Simulation summary

Calculations on cubic Ti6PdGaN2 in Fm-3m with r²SCAN yield an energy of formation of -1.11 eV per atom.

Calculations on CuPaF6 in R-3 with r2SCAN+rVV10 yield a net moment of 0.00 μB per atom.

Calculations on orthorhombic Cs2Co3S4 in Ibam with r²SCAN yield a bulk modulus of 34 GPa.

Calculations on orthorhombic KBaAsO4 in Pnma with G0W0 with spin-orbit coupling yield a theoretical band gap of 7.23 eV.

Calculations on the (221) surface of Bi3GeSe6 in Cmc21 with r2SCAN+rVV10 yield a surface energy of 0.32 J/m².

Calculations on orthorhombic Bi2SiO5 in Cmc2_1 with DD-r2SCANH with spin-orbit coupling yield a theoretical band gap of 4.44 eV.

With r2SCAN+rVV10, we obtain for a neutral vacant selenium site in tetragonal Hg3BeSe4 in I-42m a change of the net moment by a vacancy of 0.00 μB.

Calculations on a neutral vacant selenium site in orthorhombic Ba2BiInSe5 in Cmc2_1 with r2SCAN+rVV10 yield a change of the net moment by a vacancy of 0.00 μB.

With r²SCAN, we obtain for hexagonal ScZnIn in P6_3mc a net moment of 0.00 μB per atom.

With r²SCAN, we obtain for rhombohedral Fe4Al3Si in R-3m (NM calculation) an energy of formation of -0.16 eV per atom.

With r²SCAN, we obtain for a (3 1 1) slab of orthorhombic AuZnAl in Fddd a surface energy of 1.18 J/m².

Calculations on 2H-WSe2 in P6_3/mmc with r2SCAN+rVV10 yield a net moment of 0.00 μB per atom.

Measurements on MgSiO3 (Pbca) find a bulk modulus of 107.6 GPa (Brillouin scattering). Calculations on enstatite (MgSiO3) with r²SCAN yield a bulk modulus of 109 GPa.

Calculations on MgZnSeS in R3m with HSE yield a theoretical least direct gap of 2.98 eV, a density of 3.62 g/cm³ and an energy above competing phases of 22 meV/atom.

Calculations on a (1 1 0) slab of tetragonal PdZn4 in I4/m with r²SCAN yield a work function of 3.76 eV.

Calculations on a (10-14) slab of rhombohedral TiVO3 in R3c with r2SCAN+U+rVV10 yield a surface energy of 1.89 J/m².